DFT results

| compound | symmetry | system | functional | remark | result | experiment |
|---|---|---|---|---|---|---|
| PdPtSe3Te3Ti | No. 146 | - | r²SCAN+rVV10 | doubtful: the gap is so narrow that the bands may be inverted | directionally averaged hole effective mass (harmonic mean) 0.947 mₑ | - |
| Li5CuO4 | C2/m | - | r²SCAN+D3(BJ) | - | computed bandgap energy 1.42 eV | - |
| Mg2S2Te3Zn3 | No. 160 | - | PET-MAD-S 1.6 (machine-learned potential) | without LO-TO splitting | highest-frequency Γ mode without LO–TO splitting 369 1/cm | - |
| 27R-CSi | - | uniaxial [1-100] strain of -1.5% | HSE06 | without LO-TO splitting | highest-frequency Γ mode without LO–TO splitting 985 1/cm | unstrained CSi (3-layer polytype, F-43m): highest zone-centre phonon 795 cm⁻¹ (Raman) |
| Ta4Zr | No. 2 | - | MACE-MPA-0 (machine-learned potential) | - | highest Γ-point phonon frequency of the simulation cell 137.8 1/cm | - |
| BaBr5SbSr3 | No. 44 | - | HSE06 | - | computed smallest direct gap 2.108 eV | - |
| F6LiTa | No. 12 | - | r²SCAN | without LO-TO splitting | highest-frequency Γ mode without LO–TO splitting 708 1/cm | - |
| In2Au4SbBi | Fmmm | - | LDA | doubtful | electronic DOS in a window of about ±0.2 eV centered on the Fermi energy 0.458 states/eV per atom | - |
| CaZrIr2 | P4/mmm | -3% biaxial strain in the (001) plane | HSE06 | - | lowest zone-center optical phonon frequency (negative if imaginary) 91.56 1/cm | - |
| Rb2CaMgBi2 | P-4m2 | - | PET-OMat-S (machine-learned potential) | - | formation energy -0.57 eV/atom | - |
| CuSi | No. 71 | 10 GPa | AM05 | doubtful | average Fermi velocity 8.194 10⁵ m/s | - |
| AlC2Ti | No. 123 | - | PBEsol | - | lowest zone-center optical phonon frequency (negative if imaginary) 216.2 1/cm | - |
| Mg3N2Sb2Sr3 | No. 69 | - | PBEsol | - | Debye temperature ΘD from the average sound velocity 376.8 K | - |
| CsGeHgRbSe4 | No. 82 | - | PET-OMAD-S (machine-learned potential) | doubtful: the cell and its end members may not have kept one structure | mixing energy relative to Rb2HgGeSe4 and Cs2HgGeSe4 in the I-4 structure 9.185 meV per atom | - |
| F6FeNb | No. 225 | (001) plane strained biaxially by +1%, remaining dimensions unchanged | PBEsol | without LO-TO splitting | highest-frequency Γ mode without LO–TO splitting 539 1/cm | - |
| ZnBi2SnO6 | R3 | - | r²SCAN+D3(BJ)-ATM | - | average electron effective mass 0.85 mₑ | - |
| Ga5Al2P3Sb4 | R3m | +3% biaxial strain in the (0001) plane, other dimensions held | PET-OMAD-S (machine-learned potential) | - | lowest zone-center optical phonon frequency (negative if imaginary) 28.73 1/cm | - |
| In6NP5 | No. 21 | - | PET-MAD-S 1.6 (machine-learned potential) | - | K0 73 GPa | - |
| Rb2MgSiSe4 | I-42m | - | DD-RSH-CAM | - | computed bandgap energy 4.59 eV | - |
| As3GaIn5PSb2 | No. 1 | under biaxial strain of +2.4% in the (010) plane | r²SCAN | without LO-TO splitting | highest-frequency Γ mode without LO–TO splitting 294 1/cm | - |
| IrMoTiZr | No. 216 | cell parameters taken from TiTaMoIr | r²SCAN | - | electronic DOS in a window of about ±0.2 eV centered on the Fermi energy 0.760 states/eV per atom; average Fermi velocity 3.916 10⁵ m/s; Drude plasma energy ħω_p averaged over directions 5.313 eV; bulk resistivity × MFP, directional mean 8.609 10⁻¹⁶ Ω m² | - |
| PbS | No. 160 | - | vdW-DF-C09 | - | lowest zone-center optical phonon frequency (negative if imaginary) 35.00 1/cm | - |
| MgZr3 | No. 139 | (001) plane strained biaxially by +1.5%, remaining dimensions unchanged | r²SCAN | - | lowest zone-center optical phonon frequency (negative if imaginary) 105.8 1/cm | - |
| GeLi4N6SnSr3 | No. 8 | - | r²SCAN | doubtful: the cell and its end members may not have kept one structure | mixing energy relative to Li4Sr3Ge2N6 and Li4Sr3Sn2N6 in the C2/m structure 5.261 meV per atom | - |
| MgSe4W | No. 15 | - | r²SCAN+rVV10 | - | formation energy -0.55 eV/atom | - |
| NbO5V | No. 40 | under biaxial strain of +3.6% in the (001) plane | PBEsol | - | static dielectric constant κ 12.6 | - |
| Sn2NiF6 | P-3 | - | LDA | doubtful: it includes the strain energy of another functional's geometry | formation energy -2.10 eV/atom | - |
| SbTi3 | No. 63 | - | r²SCAN | - | volume per atom 17.6 Å³/atom | SbTi3 (Pm-3n): volume 17.76 Å³/atom (diffraction) |
| PtTe | R-3m | +1.6% biaxial strain in the (0001) plane | r²SCAN+D3(BJ) | - | lowest zone-center optical phonon frequency (negative if imaginary) 85.06 1/cm | - |
| beta-Mo2N | - | - | OFR2 | - | electronic DOS in a window of about ±0.2 eV centered on the Fermi energy 0.691 states/eV per atom | - |
| Pt2Ti | No. 139 | cell parameters taken from HfPt2 | HISS | - | electronic DOS in a window of about ±0.2 eV centered on the Fermi energy 0.345 states/eV per atom; average Fermi velocity 4.121 10⁵ m/s | - |
| Y2ZnIn | Fm-3m | +1.5% biaxial strain in the (110) plane, other dimensions held | PBEsol | - | electronic DOS in a window of about ±0.2 eV centered on the Fermi energy 0.744 states/eV per atom; average Fermi velocity 3.152 10⁵ m/s; E(ε) − E(0) 5.220 meV per atom; average of the two in-plane principal stresses (tension taken as positive) 2.264 GPa | - |